Calculated properties

monoclinic Cs$_{2}$ZnGe$_{3}$S$_{8}$ (P2$_{1}$/c) was studied in r2SCANh (remark: it relaxed far from the starting structure), where its formation energy equals -0.9 eV per atom. Within DFT-r2SCAN, β-tripotassium hexafluoroaluminate is found to have a formation energy of -3.4 eV per atom. Measurements on K3AlF6 (I41/a) find a formation enthalpy of -3358.1 kJ/mol. Within vdW-DF-cx, rock salt sodium bromide (Fm$\bar{3}$m) is found to have a formation energy of -1.6 eV per atom. Experiment gives NaBr (Fm-3m) a formation enthalpy of -359.8 kJ/mol (B1, 298 K). Within r2SCAN+D4, tetragonal lead manganese oxide (Pb$_{2}$MnO$_{4}$) (P$\bar{4}$2$_{1}$c) is found to have a formation energy of -1.7 eV per atom. Within LAK, Ni2TiIn (Fm-3m) is found to have a formation energy of -0.3 eV per atom. Experiment gives it a formation enthalpy of -114 kJ/mol (by high-temperature direct reaction calorimetry). Within DFT-PBE, δ-dinickel silicide is found to have a formation energy of -0.5 eV per atom. In experiments on it, the formation enthalpy is -132 kJ/mol (anti-PbCl2 type, low-temperature form, 298 K). Cs3Bi2Br9 (P-3m1) was studied in BLYP, where its formation energy equals -1.3 eV per atom. Within revPBE, orthorhombic holmium ferrite (Pnma) is found to have a formation energy of -2.3 eV per atom. Measurements on it find a formation enthalpy of -2.879 eV/atom (compiled experimental thermochemistry). Within PET-OMat (a learned potential that was trained on PBE), at its own relaxed structure and not DFT's, HoIr2 (Fd-3m) is found to have a formation energy of -0.8 eV per atom. monoclinic Na$_{2}$In$_{2}$GeSe$_{6}$ (Cc) was studied in BLYP, where its formation energy equals -0.7 eV per atom. rhombohedral K$_{2}$Ca(CO$_{3}$)$_{2}$ (R$\bar{3}$m) was studied in r2SCAN+D4, where its formation energy equals -2.2 eV per atom. Within DFT-r2SCAN, hematite (diiron trioxide) is found to have a formation energy of -1.7 eV per atom. Experimentally, it has a formation enthalpy of -825.5 kJ/mol (298 K). mullite-type PbAlO(BO$_{3}$) was studied in BEEF-vdW, where its formation energy equals -2.3 eV per atom. Gd2O3 (Ia-3) was studied in PBE0, where its formation energy equals -3.6 eV per atom. Experiment gives it a formation enthalpy of -1818 kJ/mol, or -3.7685 eV/atom. orthorhombic erbium bismuth tungsten oxide (ErBiW$_{2}$O$_{9}$) (Pnma) was studied in DFT-PBEsol, where its formation energy equals -2.4 eV per atom. 1T-titanium(IV) selenide was studied in revTPSS, where its formation energy equals -1.2 eV per atom. hexagonal zirconium(III) chloride (P6$_{3}$/mcm) was studied in r2SCAN-L, where its formation energy equals -2.0 eV per atom. In the lab, ZrCl3 (phase not stated) shows a formation enthalpy of -179 kcal/mol, or -1.94 eV/atom (single crystal, 298.15 K). Within DFT-r2SCAN, P2Se5 (P21/c) is found to have a formation energy of 0.0 eV per atom. Within r2SCANh, B20 iron monogermanide is found to have a formation energy of 0.2 eV per atom. orthorhombic intermetallic HoAu$_{3}$ (Pmmn) was studied in vdW-DF-cx, where its formation energy equals -0.8 eV per atom. Within HSEsol, cubic intermetallic SmRh$_{2}$ (Fd$\bar{3}$m) is found to have a formation energy of -0.8 eV per atom. Experimentally, it has a formation enthalpy of -197 kJ/mol (by direct synthesis calorimetry). Within RPBE, A15 V$_{3}$Ir (Pm$\bar{3}$n) is found to have a formation energy of -0.5 eV per atom. Within r2SCANh, α-gallium mononitride is found to have a formation energy of -0.7 eV per atom. Experiment gives it a formation enthalpy of -37.7 kcal/mol, or -0.817 eV/atom (standard heat of formation extracted from N2 equilibrium pressure curve, equilibrium N2 pressure). Within HSEsol, orthorhombic silicon monophosphide is found to have a formation energy of -0.2 eV per atom. Experiment gives SiP (Cmc21) a formation enthalpy of -15 kcal/mol. Within B3LYP, perovskite KCoF3 (Pm-3m) is found to have a formation energy of -2.8 eV per atom. Within optB86b-vdW, uvarovite (Ca$_{3}$Cr$_{2}$Si$_{3}$O$_{12}$) is found to have a formation energy of -2.9 eV per atom. When it is measured, the formation enthalpy is -3.1272 eV/atom (uvarovite, 298 K). Within SCAN, tetragonal intermetallic Ti$_{2}$Ag (I4/mmm) is found to have a formation energy of -0.1 eV per atom. As measured, it has a formation enthalpy of -6.901 kJ/mol (powder, direct synthesis calorimetry). Within PBE+D3, C15 lanthanum dialuminide is found to have a formation energy of -0.5 eV per atom. In experiments on it, the formation enthalpy is -36 kcal/mol (298 K). Within PBE+U, orthorhombic PbVO$_{3}$Cl (Pnma) is found to have a formation energy of -2.0 eV per atom. Within RPBE, full-Heusler Ni$_{2}$HfSn (Fm$\bar{3}$m) is found to have a formation energy of -0.4 eV per atom. Within DFT-PBEsol, monoclinic CuHg(SeO$_{3}$)$_{2}$ (P2$_{1}$/c) is found to have a formation energy of -0.7 eV per atom. Within r2SCAN+D3, orthorhombic copper metagermanate is found to have a formation energy of -1.4 eV per atom.